First-principles data

Formula  Symmetry  Case  Method  Remark  Result  measured
InAlB2Sb2P2  Pmm2, #25  -  PET-MAD-S 1.6 (machine-learned potential)  -  highest Γ-point phonon frequency of the simulation cell 647.2 1/cm  -
BeCd3Te2Se2  Cmm2, #35  -  MS2  doubtful: it includes the strain energy of another functional's geometry  ΔH_mix relative to BeCd3Se4 (P-43m) and BeCd3Te4 (P-43m) 16.36 meV per atom  -
rutile RuO2  -  biaxially strained by -1.5% in the (001) plane  r2SCAN  without LO-TO splitting  top zone-centre optical mode 750 1/cm  unstrained RuO2 (rutile, P42/mnm): highest zone-centre phonon = 715 cm⁻¹ (B2g, highest of Raman-active modes only, Raman scattering)
Cs2HgSiSe4  I-4, #82  -  LDA  -  ΔHf -0.8 eV/atom  -
VFeBi  P6_3/mmc, #194  -  PBEsol+SOC  doubtful  maximum site-projected spin moment 1.082 Bohr magnetons  -
SnPbMg2SeTe3  Pm, #6  -  r²SCAN+rVV10  -  atomic volume 33 Å³/atom  -
Pb3Sn3SeS5  Cm, #8  -  LDA  doubtful: the gap is so narrow that the bands may be crossed or inverted  computed E_gap 0.1 eV  -
CrCo3Ni  Cm, #8  -  mBEEF  -  DOS near EF (about ±0.4 eV) 0.965 states/eV per atom; spin polarization near EF -11.94 %; maximum site-projected spin moment 2.236 Bohr magnetons  -
KIrTe2  P6_3/mmc, #194  -  PBEsol  -  elastic stiffness coefficient c13 27.10 GPa; elastic stiffness coefficient c33 50.13 GPa; elastic stiffness coefficient c44 16.33 GPa; polycrystalline Poisson's ratio ν (Hill average) 0.288; longitudinal sound speed in the polycrystalline material 3.280 km s⁻¹; polycrystalline transverse sound velocity 1.789 km s⁻¹  -
MnNiGa  P6_3/mmc, #194  -  MS-PBEl  -  DOS near EF (about ±0.2 eV) 0.631 states/eV per atom; spin polarization near EF -31.56 %; maximum site-projected spin moment 3.352 Bohr magnetons  -
TiO2-B  -  -0.5% axial strain in the [010] direction  SCAN0  -  computed minimum direct band gap 5.694 eV  unstrained TiO2 (anatase, I41/amd): smallest direct gap = 3.98 eV (experiment quoted from earlier work)
L12 TiIr3  Pm-3m, #221  biaxially strained by +2% in the (001) plane  HSE06  -  DOS near EF (about ±0.2 eV) 0.511 states/eV per atom; avg. Fermi velocity vF 5.550 10⁵ m/s; strain energy per atom 18.56 meV per atom; ⟨σ∥⟩ (tension positive) 10.37 GPa  -
Cr3Si-type Nb3Si  -  +0.5% axial strain in the [110] direction  MS-PBEl  -  computed E_gap 0.0 eV  unstrained Nb3Si (A15, Pm-3n): band gap = 0 eV (a metal, no gap)
Hg3SbI3  Pm, #6  -  PBEsol+D3(BJ)  -  lowest q = 0 optical phonon frequency ν_opt (minus sign if imaginary) 16.67 1/cm  -
Ba2IrO4  I4/mmm, #139  biaxially strained by -1% in the (110) plane  PBEsol  without LO-TO splitting  top zone-centre optical mode 601 1/cm  -
Cd3Hg3Se5Te  P3m1, #156  -  Stillinger-Weber (force field)  -  elastic stiffness coefficient c44 20.60 GPa; polycrystalline Poisson's ratio ν (Hill average) 0.304; longitudinal sound speed in the polycrystalline material 3.367 km s⁻¹; polycrystalline transverse sound velocity 1.785 km s⁻¹; θD^el 193.8 K  -
stannite Cu2CdSiTe4  I-42m, #121  -  PET-OMAD-S (machine-learned potential)  without LO-TO splitting  top zone-centre optical mode 346 1/cm  -
Al3PAsSb  Cm, #8  -  PBEsol  -  atomic volume 24 Å³/atom  -
Sc3AlPb  Pm-3m, #221  -  PBEsol  -  crystal density 4.739 g/cc; average nearest-neighbor distance 2.738 Å; lattice constant a 5.057 Å; ⟨dNN⟩ (Al site, 6-fold coordination) 2.528 Å  -
ScZrRh2  P4/mmm  -  PBEsol  -  ΔHf -0.9 eV/atom  -
BaPt2In2  I4/mmm, #139  P = 3 GPa  HISS  without LO-TO splitting  top zone-centre optical mode 163 1/cm  -
VN2S6  R3, #146  biaxially strained by +2.25% in the (0001) plane  HSE06+D3(BJ)  -  computed E_gap 0.0 eV  -
CsPbCO3F  P-6m2, #187  -  SevenNet-l3i5 (machine-learned potential)  -  atomic volume 19 Å³/atom  volume = 18.35 Å³/atom (293 K, diffraction)
NaCuS  P6_3/mmc, #194  -  LDA  -  elastic stiffness coefficient c13 22.33 GPa; elastic stiffness coefficient c33 52.55 GPa; elastic stiffness coefficient c44 18.90 GPa; polycrystalline Poisson's ratio ν (Hill average) 0.279; longitudinal sound speed in the polycrystalline material 5.003 km s⁻¹; polycrystalline transverse sound velocity 2.770 km s⁻¹  -